We ran PBEsol on Bi-IV (under uniaxial strain of -3% in the [010] direction, other dimensions fixed) and found that its mean distance to the nearest neighbour is 3.276 Å, its shortest distance from Bi to its first shell of neighbours is 3.222 Å and its longest distance from Bi to its first shell of neighbours is 3.685 Å. When Rb₂AgCoCl₆ (rubidium silver cobalt chloride) [P-3m1] is calculated with TASK (remark: doubtful), the hole mass (harmonic mean over directions) is 3.510 m_e. We ran PBEsol on CaAuSb (calcium gold antimonide) [P6₃mc] (remark: doubtful: the average over energy may be far from the value at the Fermi level itself, and can even change the other way) and found that its density of states within about 0.2 eV of the Fermi level is 0.059 states/eV per atom. We ran LDA on NiKO₆I [P312] (+2.4% uniaxial strain parallel to [0001]) and found that its energy relative to the unstrained cell is 1.175 meV/atom and its uniaxial stress, positive in tension is 1.268 GPa. We ran SevenNet-l3i5 (machine-learned potential) on MgP₂ (magnesium phosphide) [Cmce] and found that its lowest optical phonon at the zone centre (negative if imaginary) is 72.17 cm⁻¹. When In3Al2P5 [C2/m] is calculated with r2SCAN, the lattice constant a is 12.54 Å, the lattice constant b is 3.743 Å, the lattice constant c is 9.280 Å, the density is 4.869 g/cm³, the mean distance to the nearest neighbour is 2.591 Å and the β of the conventional cell is 120.0 °. When CoFe₇B₄ (cobalt iron boride) [Amm2] (under 6 GPa) is calculated with PBEsol, the net magnetic moment is 1.0 μB per atom. When CaMnO₃ (calcium manganese oxide) [Cmcm] is calculated with r2SCAN, the largest spin moment on one atom is 2.325 μB. In experiments on CaMnO3 (orthorhombic perovskite, Pnma), the ordered moment is 2.75 μB (for Mn). When NaNbTe₂ (sodium niobium telluride) [P-6m2] is calculated with vdW-DF-cx (remark: without LO-TO splitting), the highest zone-center phonon frequency is 260 cm⁻¹. We ran r2SCAN on Au₃BiTe₄ (gold bismuth telluride) [C2/m] and found that its density of states within about 0.2 eV of the Fermi level is 0.310 states/eV per atom. When BaCrSe₃ (barium chromium selenide) [Pm-3m] (with the lattice vectors of BaMoSe₃) is calculated with r2SCAN, the density of states within about 0.2 eV of the Fermi level is 0.671 states/eV per atom, the spin polarisation near the Fermi level is 32.64 %, the shear modulus (Hill average) is 19.21 GPa, the Young's modulus (Hill average) is 51.56 GPa, the elastic constant C11 is 91.04 GPa and the elastic constant C12 is 36.18 GPa. When VNi₇Ge₂ (vanadium nickel germanide) [I4/mmm] (under 4 GPa) is calculated with SevenNet-0 (machine-learned potential), the volume is 12 Å³ per atom. We ran PBEsol on Ir7Ga3 [C2/m] (remark: without LO-TO splitting) and found that its highest zone-center phonon frequency is 288 cm⁻¹. We ran HISS on Hf₂Nb₃Te₄ (hafnium niobium telluride) [Cm] (+1.2% shear deformation between [001] and [010]) and found that its density of states within about 0.2 eV of the Fermi level is 0.297 states/eV per atom. When Zn₄Pd₄ScYSr₂ [C2/m] is calculated with PBEsol, the lowest optical phonon at the zone centre (negative if imaginary) is 37.24 cm⁻¹. We ran HSE06+D3 on CO2-III [Cmce] (+1.5% biaxial strain in the (010) plane) and found that its longest distance from C to its first shell of neighbours is 1.162 Å and its strain normal to the (010) plane is -1.126 %. When beta-Li₃PO₄ (-2% uniaxial strain parallel to [100]) is calculated with evGW@r²SCAN, the theoretical smallest direct gap is 10.32 eV. When unstrained Li3PO4 (Pnma) is measured, the optical gap is 8.16 eV (single crystal, 293 K, optical absorption edge at K = 100 cm-1). We ran HSE06 on Cs₃FeO₄ (cesium iron oxide) [I4/mmm] and found that its largest spin moment on one atom is 3.191 μB. We ran PBEsol on M-type TaLuO₄ [C2/c] (+1% (001) biaxial strain) and found that its hole mass (harmonic mean over directions) is 1.805 m_e, its energy relative to the unstrained cell is 1.682 meV/atom and its mean in-plane stress, positive in tension is 2.542 GPa. When Ir5Pd [P4/mmm] is calculated with MACE-MPA-0 (machine-learned potential), the bulk modulus is 344 GPa. When BiIn₂Cu₂Co₂Sb [P1] (P1 site ordering, fraction of unlike pairs = 50%) is calculated with HSE06, the theoretical band gap is 0.0 eV. When intermetallic RePd₆Au₂ [C2/m] (+0.5% (010) biaxial strain) is calculated with PBEsol, the density of states within about 0.2 eV of the Fermi level is 1.149 states/eV per atom, the energy relative to the unstrained cell is 0.508 meV/atom and the mean in-plane stress, positive in tension is 0.992 GPa. When CuV₂Si₂ (copper vanadium silicide) [P4/mbm] is calculated with r²SCAN+rVV10, the density of states within about 0.2 eV of the Fermi level is 1.029 states/eV per atom. We ran SevenNet-l3i5 (machine-learned potential) on Ta7Mo [R-3m] and found that its volume is 18 Å³ per atom. We ran rSCAN on LaCsGe₂O₆ [P4/mmm] (remark: doubtful: it includes the strain energy of another functional's geometry) and found that its formation energy is -2.2 eV per atom. We ran HSE06 on intermetallic NiPt₂Cu₃ [Pmmm] and found that its net magnetic moment is 0.3 μB per atom. When SnO (tin oxide) [Pnma] is calculated with r²SCAN+rVV10, the shear modulus (Hill average) is 14.71 GPa, the Young's modulus (Hill average) is 35.77 GPa and the Poisson's ratio (Hill average) is 0.216. When SnRb₂Br₂I₂ [I4/mmm] (with the lattice vectors of Rb₂GeBr₂I₂) is calculated with HSE06, the theoretical smallest direct gap is 1.069 eV, the hole mass (harmonic mean over directions) is 0.096 m_e, the shear modulus (Hill average) is 6.87 GPa, the Young's modulus (Hill average) is 18.69 GPa, the elastic constant C11 is 59.61 GPa and the elastic constant C12 is 10.40 GPa. We ran SevenNet-l3i5 (machine-learned potential) on intermetallic CdSc₂Zr [P4/mmm] (remark: without LO-TO splitting) and found that its highest zone-center phonon frequency is 162 cm⁻¹. When cassiterite (SnO₂) (+1.5% shear deformation between [110] and [001]) is calculated with evGW@r²SCAN, the theoretical smallest direct gap is 3.614 eV. In experiments on unstrained SnO2 (P42/mnm), the band gap is 3.47 eV (298 K). We ran MACE-MPA-0 (machine-learned potential) on LiHfCoGe (lithium hafnium cobalt germanide) [F-43m] and found that its shear modulus (Hill average) is 87.23 GPa, its Young's modulus (Hill average) is 221.5 GPa, its elastic constant C11 is 234.3 GPa, its elastic constant C12 is 123.1 GPa, its elastic constant C44 is 118.0 GPa and its Poisson's ratio (Hill average) is 0.270. When intermetallic Y₃Mn₂In₃ [P-62m] is calculated with r2SCAN, the net magnetic moment is 0.9 μB per atom.